MACE-MPA-0 (machine-learned potential) predicts that Rh8PdPt (P4/m) (remark: without LO-TO splitting) has a highest Γ-point phonon frequency of 199 1/cm. PBEsol predicts that LuAlO3 (P21/m) (remark: without LO-TO splitting) has a highest Γ-point phonon frequency of 781 1/cm. PBEsol gives wurtz-stannite Ag₂CdSiS₄ (biaxially strained by +1.6% in the (010) plane, cell otherwise fixed) (remark: without LO-TO splitting) a highest Γ-point phonon frequency of 497 1/cm. r²SCAN predicts that L12 NiAu₃ (Pm3̄m) (remark: without LO-TO splitting) has a highest Γ-point phonon frequency of 167 1/cm. MEAM (force field) gives hexagonal close-packed Ir (biaxially strained by +2.4% in the (112̄0) plane) (remark: without LO-TO splitting) a highest Γ-point phonon frequency of 246 1/cm. PBEsol predicts that Al₂P (P3̄m1) (remark: without LO-TO splitting) has a highest Γ-point phonon frequency of 364 1/cm. PBEsol predicts that T′-La₂CuO₄ (biaxially strained by +1% in the (110) plane) (remark: without LO-TO splitting) has a highest Γ-point phonon frequency of 478 1/cm. Measurements on unstrained La2CuO4 (Cmce) find a highest zone-centre phonon of 684 cm⁻¹ (10 K, infrared reflectance with Kramers-Kronig analysis). r2SCAN+rVV10 gives h-BN (P63/mmc) (remark: without LO-TO splitting) a highest Γ-point phonon frequency of 1371 1/cm. Experiment gives it a highest zone-centre phonon of 1367 cm⁻¹ (hexagonal, AA' stacking, infrared spectroscopy). PBEsol gives RhSn₂ (Fm3̄m) (remark: without LO-TO splitting) a highest Γ-point phonon frequency of 163 1/cm. PET-MAD-S 1.6 (machine-learned potential) predicts that IrCu8 (I4/mmm) (-0.75% uniaxial strain along [110]) (remark: without LO-TO splitting) has a highest Γ-point phonon frequency of 233 1/cm. PBEsol predicts that HfTiSi (P4/nmm) (+2.4% strain along the [110] axis, no transverse cell relaxation) (remark: without LO-TO splitting) has a highest Γ-point phonon frequency of 357 1/cm. HSE06 gives ScPt₂Sn (P4/mmm) (remark: without LO-TO splitting) a highest Γ-point phonon frequency of 217 1/cm. PBEsol predicts that Li₃MoS₃F₃ (R3) (remark: without LO-TO splitting) has a highest Γ-point phonon frequency of 487 1/cm. optB88-vdW predicts that AlCl₃ (R3̄) (6 GPa) (remark: without LO-TO splitting) has a highest Γ-point phonon frequency of 457 1/cm. HSE06 gives KCuO (I4/mmm) (biaxially strained by -3% in the (001) plane) (remark: without LO-TO splitting) a highest Γ-point phonon frequency of 626 1/cm. PET-OMat-S (machine-learned potential) gives WRu₂Zn (Fm3̄m) (remark: without LO-TO splitting) a highest Γ-point phonon frequency of 235 1/cm. rVV10 predicts that CrSi₂ (P4/mmm) (remark: not the ground state; without LO-TO splitting) has a highest Γ-point phonon frequency of 448 1/cm. As measured, CrSi2 (P6422) has a highest zone-centre phonon of 456 cm⁻¹ (single crystal, 295 K, circularly polarised Raman). MACE-MPA-0 (machine-learned potential) gives Ru₃Al (Fm3̄m) (remark: without LO-TO splitting) a highest Γ-point phonon frequency of 251 1/cm. SevenNet-0 (machine-learned potential) gives Pb₅Sb₂OTe (P4/mmm) (remark: without LO-TO splitting) a highest Γ-point phonon frequency of 125 1/cm. r²SCAN gives TaRu₃ (P6₃/mmc) (remark: without LO-TO splitting) a highest Γ-point phonon frequency of 232 1/cm. PET-OMAD-S (machine-learned potential) gives BaNa₂SnS₂Se₂ (C2) (remark: without LO-TO splitting) a highest Γ-point phonon frequency of 332 1/cm. PBEsol gives Fe₅In (P3̄m1) (remark: without LO-TO splitting) a highest Γ-point phonon frequency of 300 1/cm. MACE-MPA-0 (machine-learned potential) gives MgGa₃O (Pm3̄m) (remark: without LO-TO splitting) a highest Γ-point phonon frequency of 209 1/cm. rVV10 gives HfZrS2Te2 (Cm) (remark: without LO-TO splitting) a highest Γ-point phonon frequency of 294 1/cm.